DFT results

We ran PET-MAD-S 1.6 (machine-learned potential) on Ta₂Co in I4/mcm, #140 (+1% biaxial strain in the (110) plane) and found that its strain energy is 2.934 meV per atom and its mean in-plane stress σ∥ (positive = tensile) is 2.959 GPa. We ran HSE06 on LaNiBi₂ in P4/nmm, #129 (on the lattice of LaNiSb2) and found that its calculated band gap Eg is 0.00 eV. We ran PBEsol+DMFT on W₂FeB₂ in P4/mbm, #127 (+1% uniaxial strain along [001]) and found that its largest paramagnetic-state d-shell local moment at long times is 1.359 μ_B and its maximum equal-time d-shell moment is 2.061 μ_B. We ran HSE06 on Ta₃Nb₃W₄Mo₄ in Amm2, #38 (Amm2 order with 50% unlike pairs) (remark: doubtful: it includes the strain energy of another functional's geometry) and found that its total-energy difference E − E(ordered Cmmm) is 0.694 meV per atom. When Ni₃AlAg₂Cu₉ in Cm, #8 is calculated with HSE06, the calculated band gap Eg is 0.00 eV. When Ba5As2OSe in P4/mmm is calculated with MACE-MPA-0 (machine-learned potential), the c44 is 15.96 GPa, the Hill-averaged Poisson ratio is 0.268, the longitudinal wave speed cL in a polycrystal is 3.631 km/s, the transverse acoustic velocity vT in polycrystalline form is 2.044 km/s and the elastic Debye temperature θD is 206.4 K. We ran GGA-PBEsol on ScHf2Fe9 in R-3m and found that its volume per atom is 12.9 Å³ per atom. When CsRb₂Au₃Sb₂ in R3̄m, #166 is calculated with PET-OMat-S (machine-learned potential), the ΔHf is -0.49 eV per atom. When Sr₂MgS₃ in P3̄m1, #164 is calculated with MS2, the hole eff. mass (directional harmonic avg.) is 0.571 m0. We ran PET-OMat-S (machine-learned potential) on NiLiAs in F-43m and found that its bulk modulus B is 82 GPa. We ran EAM (force field) on CoNi₄Ag₃ in P4mm, #99 and found that its lowest zone-center optical phonon frequency (negative if imaginary) is 93.04 cm^-1. When In₄NPAs₂ in P4̄m2, #115 is calculated with MACE-MPA-0 (machine-learned potential), the G_VRH is 25.50 GPa, the isotropic Young's modulus in the Voigt–Reuss–Hill (VRH) scheme is 68.08 GPa, the c11 is 109.2 GPa, the c12 is 40.47 GPa, the c13 is 57.22 GPa and the c33 is 91.17 GPa. Experiment gives Cu2ZnGeSe4 (I-4) a band gap of 1.38 eV (powder, diffuse reflectance). When stannite Cu₂ZnGeSe₄ in I4̄2m, #121 is calculated with PBE0-1/3, the calculated minimum direct band gap is 2.220 eV. When V₅MnFe₄ in P4/mmm, #123 (+1.5% biaxial strain in the (001) plane) is calculated with CHGNet 0.3.0 (machine-learned potential), the strain energy is 2.755 meV per atom and the mean in-plane stress σ∥ (positive = tensile) is 2.305 GPa. When MnCd2 in P4/mmm is calculated with HSE06 (remark: not the ground state; doubtful: it includes the strain energy of another functional's geometry), the ΔHf is 0.20 eV per atom. When Pb2MoWO8 in I-4 is calculated with TASK, the calculated band gap Eg is 3.82 eV. We ran EAM (force field) on Ni₂Co₅Cu in Cmmm, #65 (remark: without LO-TO splitting) and found that its maximum zone-center phonon frequency (no LO-TO splitting) is 315 cm^-1. When SbSe₂ in Pa3̄, #205 is calculated with r²SCAN+D3(BJ), the ΔHf is -0.02 eV per atom. In the lab, WO3 (P-1) shows a formation enthalpy of -843 kJ/mol (triclinic). When triclinic WO₃ is calculated with r²SCAN (remark: doubtful: it includes the strain energy of another functional's geometry), the ΔHf is -2.31 eV per atom. When BeHg₂ZnTe₄ in R3m, #160 is calculated with HSE06, the density is 6.739 g/cm^3, the average distance from each atom to its closest neighbor is 2.626 angstrom, the unit-cell parameter a is 4.400 angstrom, the cell length c is 43.47 angstrom and the avg. NN distance at the Be site (4 neighbors) is 2.575 angstrom. We ran PET-MAD-S 1.6 (machine-learned potential) on Ca3Ag2Ga in P4/mmm and found that its ΔHf is -0.36 eV per atom. We ran r²SCAN+D3(BJ) on CdSn₂ZnO₄ in Imm2, #44 and found that its volume per atom is 16.4 Å³ per atom. When HgPbSe₂ in P4̄m2, #115 is calculated with GGA-PBEsol, the ΔHf is -0.20 eV per atom. We ran r²SCAN-L on Pd5Bi in Cmme (+1.5% uniaxial strain along [100]) and found that its DOS near EF (about ±0.4 eV) is 0.753 states/eV per atom. When Ta₂W₄Mo in R3̄m, #166 is calculated with PBEsol+DMFT, the calculated band gap Eg is 0.00 eV. When Ta₂Mo₉ in C2/m, #12 is calculated with r²SCAN, the ΔHf is -0.10 eV per atom. We ran rVV10 on C₄H₁₂Si in Pnma, #62 (at 6 GPa) and found that its effective mass of electrons is 0.62 m0. When Re₃WTe₂S₂Se₄ in Pm, #6 is calculated with LDA, the DOS near EF (about ±0.4 eV) is 0.386 states/eV per atom. When BeHg₃TeSe₃ in Cm, #8 is calculated with PET-OMat-S+D3(BJ) (machine-learned potential) (remark: without LO-TO splitting), the maximum zone-center phonon frequency (no LO-TO splitting) is 471 cm^-1. We ran WC on K₂SrPbGe₂O₇ in P3, #143 (remark: doubtful: it includes the strain energy of another functional's geometry) and found that its ΔHf is -1.83 eV per atom. We ran mBEEF on TiCo4Ge3 in I4/mmm (at 9 GPa) (remark: doubtful) and found that its volume per atom is 11.5 Å³ per atom. When Ca₄Sn₂S₃O₅ in Pm, #6 (-1% biaxial strain in the (001) plane) is calculated with GGA-PBEsol, the volume per atom is 17.0 Å³ per atom.